Computed values

With MACE-MPA-0 (machine-learned potential), we obtain for hcp nickel (P63/mmc, hexagonal) (-2% (10-10) biaxial strain) (remark: without LO-TO splitting) a highest optical phonon frequency at Γ of 309 1/cm. With GGA-PBEsol, we obtain for Sr2AuO2I (R-3m, rhombohedral) (remark: without LO-TO splitting) a highest optical phonon frequency at Γ of 591 1/cm. With GGA-PBEsol, we obtain for Fe5BGe2 (I4/mcm, tetragonal) (remark: without LO-TO splitting) a highest optical phonon frequency at Γ of 501 1/cm. Calculations on Cu4FeAl5 (P4/mmm, tetragonal) with MACE-MPA-0 (machine-learned potential) (remark: without LO-TO splitting) yield a highest optical phonon frequency at Γ of 347 1/cm. With GGA-PBEsol, we obtain for Ir2RhCo4Ni (P4/mmm, tetragonal) (remark: without LO-TO splitting) a highest optical phonon frequency at Γ of 267 1/cm. With PET-OMAD-S (machine-learned potential), we obtain for V2Ta3Nb2C7 (R3m, rhombohedral) (remark: without LO-TO splitting) a highest optical phonon frequency at Γ of 693 1/cm. Calculations on TaW6Cu (P4/mmm, tetragonal) with HSE (remark: without LO-TO splitting) yield a highest optical phonon frequency at Γ of 225 1/cm. With GGA-PBEsol, we obtain for Ru6CoSi7 (P4/mmm) (remark: without LO-TO splitting) a highest optical phonon frequency at Γ of 478 1/cm. Calculations on Pb3ZnS4 (R-3m, rhombohedral) with PET-MAD-S 1.6 (machine-learned potential) (remark: without LO-TO splitting) yield a highest optical phonon frequency at Γ of 264 1/cm. With PET-MAD-S 1.6 (machine-learned potential), we obtain for SrCaAs4 (C2/m, monoclinic) (remark: without LO-TO splitting) a highest optical phonon frequency at Γ of 203 1/cm. Calculations on Pt2ZnPb2 (P-3m1) with r²SCAN (remark: without LO-TO splitting) yield a highest optical phonon frequency at Γ of 197 1/cm. With MACE-MPA-0 (machine-learned potential), we obtain for HfPd2In (P4/mmm, tetragonal) (+0.8% (001) biaxial strain) (remark: without LO-TO splitting) a highest optical phonon frequency at Γ of 148 1/cm. With SevenNet-l3i5 (machine-learned potential), we obtain for Cu5AgNi2 (I4/mmm, tetragonal) (remark: without LO-TO splitting) a highest optical phonon frequency at Γ of 268 1/cm. Calculations on YPt3Ge (P4mm) with GGA-PBEsol (remark: without LO-TO splitting) yield a highest optical phonon frequency at Γ of 303 1/cm. With GGA-PBEsol, we obtain for Zn2InSb2 (I4/mmm, tetragonal) (remark: without LO-TO splitting) a highest optical phonon frequency at Γ of 170 1/cm. Calculations on U2OsC2 (I4/mmm, tetragonal) (under biaxial strain of +3.6% in the (001) plane, other dimensions fixed) with r²SCAN (remark: doubtful; without LO-TO splitting) yield a highest optical phonon frequency at Γ of 575 1/cm. Calculations on Rh7Ag (Fm-3m, cubic) with GGA-PBEsol (remark: without LO-TO splitting) yield a highest optical phonon frequency at Γ of 258 1/cm. Calculations on Ti3VC4 (Cmmm, orthorhombic) with GFN1-xTB (tight binding) (remark: without LO-TO splitting) yield a highest optical phonon frequency at Γ of 621 1/cm. With PET-MAD-S 1.6 (machine-learned potential), we obtain for galena (lead sulphide) (under biaxial strain of +1% in the (110) plane, other dimensions fixed) (remark: without LO-TO splitting) a highest optical phonon frequency at Γ of 65 1/cm. When unstrained PbS (Fm-3m) is measured, the highest zone-centre phonon is 65 cm⁻¹ (at 300 K). With GGA-PBEsol, we obtain for V3AlN2 (P63/mmc, hexagonal) (remark: without LO-TO splitting) a highest optical phonon frequency at Γ of 627 1/cm. With PET-OMAD-S (machine-learned potential), we obtain for Cs2GeCl5Br (I4mm, tetragonal) (remark: without LO-TO splitting) a highest optical phonon frequency at Γ of 297 1/cm. Calculations on In4Ga2P3As3 (P3m1) with GGA-PBEsol (remark: without LO-TO splitting) yield a highest optical phonon frequency at Γ of 351 1/cm. With Stillinger-Weber (force field), we obtain for Hg2Zn6S7Se (P3m1, trigonal) (remark: without LO-TO splitting) a highest optical phonon frequency at Γ of 458 1/cm. Calculations on Co5Ni3 (Cmmm, orthorhombic) with MEAM (force field) (remark: without LO-TO splitting) yield a highest optical phonon frequency at Γ of 299 1/cm.